SnMg3La4 (space group R-3m); r2SCAN+rVV10; magnetic moment: 0.00 μ_B/atom
Co4CaCsP4 (space group P4/mmm); DFT-r2SCAN (remark: the magnetic order is undecided); largest site-resolved magnetic moment: 0.44 μ_B; magnetization: 0.11 T; abs((N_↑ − N_↓)/(N_↑ + N_↓)) at EF: 25 %; energy of the lowest non-ferromagnetic order relative to the ferromagnetic state: 0.0 meV per magnetic atom
(100) anticotunnite Mg2Si surface; RPBE; E_ads(N) from RPBE: 0.04 eV
Ca2NiN2 (space group I4/mmm); DFT-HSE06; calculated energy gap: 2.41 eV
ScLiS2 (space group R-3m); DFT-HSE06; calculated minimum direct energy gap: 3.64 eV; calculated density: 2.71 g/cc; energy above the lowest-energy combination of other phases: -79 meV/atom
Bi2SbTe3 (space group P-3m1), neutral Te vacancy; r2SCAN+D4; M_tot(with vacancy) − M_tot(pristine): 0.00 μ_B
GaNi6Fe3 (space group Cmmm); DFT-r2SCAN; average volume per atom: 11.2 Å³ per atom
MoNb15In16O48 (space group P1); r2SCAN+rVV10 (remark: the magnetic order is undecided); largest site-resolved magnetic moment: 0.45 μ_B; magnetization: 0.01 T; energy of the lowest non-ferromagnetic order relative to the ferromagnetic state: 0.0 meV per magnetic atom
CuGe12Si16Sb3 (space group P1); DFT-r2SCAN; calculated energy gap: 0.27 eV
ScInSe3 (space group Cmc21); HSE06+D3; calculated energy gap: 1.26 eV
LaMg2Ni9 (space group R-3m), double counting: fixed, kelvin: 600; r2SCAN+DMFT at 600 K with a fixed double counting, paramagnetic; paramagnetic DMFT band gap: 0.0 eV
BiInS (space group Pnma); DFT-HSE06; calculated energy gap: 1.02 eV
CaFe2O4-type Y2SrO4, Ca(Y); the study of a defect (r2SCAN, against HSE06's band edges, with one trapped carrier's self-interaction removed); E_f(defect) at EF = (EV + EC)/2 for the most favorable chemical potentials: -0.39 eV
CoCs2SiO4 (space group Cmc21), neutral Va(O), oxygen-rich environment; r2SCAN+U; formation enthalpy: 5.60 eV
Zn2Ni6B (space group Fm-3m); DFT-PBEsol; average volume per atom: 10.6 Å³ per atom
Mo8ScLa15O48 (space group Cm); DFT-HSE06; magnetic moment: 0.00 μ_B/atom
Hf2CN4 (space group P-3m1); DFT-HSE06; calculated minimum direct energy gap: 3.90 eV
Sc6N5 (space group C2/m), B(i); DFT-r2SCAN; single-atom boron binding energy in the host: -0.72 eV; relaxation volume of one B interstitial: 6.5 Å3; Δμ_tot of the cell upon incorporation of a single B atom: 0.00 μ_B
TiSc3O6 (space group Ia-3); r2SCAN+rVV10; shear modulus G: 81 GPa; modulus of elasticity: 213 GPa
Be2Ge2As3P (space group C2); an optimally tuned hybrid with spin-orbit coupling; calculated energy gap: 1.30 eV
SnCdAg2SeS3 (space group Cm); DFT-HSE06; average volume per atom: 25.6 Å³ per atom
(111) L21 InZrAu2 surface; r2SCAN+rVV10; surface energy: 1.30 J/m^2
NbTa2Te6 (space group C2/m); r2SCAN+D4; magnetic moment: 0.00 μ_B/atom
BaAg2Sn2 (space group I4/mmm), (102) surface; DFT-r2SCAN; electron work function: 3.46 eV
ZrLa2O5 (space group Pnma); DFT-HSE06; average volume per atom: 15.6 Å³ per atom
(310) Ga2Zr2Mg surface (space group P4/mbm); DFT-r2SCAN; surface energy: 1.67 J/m^2
SbAsSe3 (space group P21/c); derived from HSE06, and from the study of doping limits (r2SCAN+rVV10, against HSE06's band edges); energy difference between the n-type and p-type doping limits: 1.31 eV
(10-2) Pd3NiSi4 surface (space group P21/m), without spin polarization; DFT-r2SCAN; surface energy: 1.48 J/m^2
double perovskite IrLa2NaO6; DFT-r2SCAN; calculated energy gap: 0.44 eV
alpha-Y2Si2O7; DFT-r2SCAN; shear modulus G: 56 GPa; modulus of elasticity: 148 GPa [observed: Y2Si2O7 (C2/m): shear modulus = 65 GPa; Y2Si2O7 (beta (type C), C2/m): Young's modulus = 188 GPa (ceramic, 300 K, nanoindentation)]
Sn8Ba15NaTe24 (space group P1); HSEsol; average volume per atom: 38.8 Å³ per atom
2H-InAs, H(i); the study of a defect in DD-RSH-CAM (with r2SCAN+rVV10's lattice and size correction); DD-RSH-CAM formation energy of H_i⁺ at the VBM referenced to H2 gas: 1.18 eV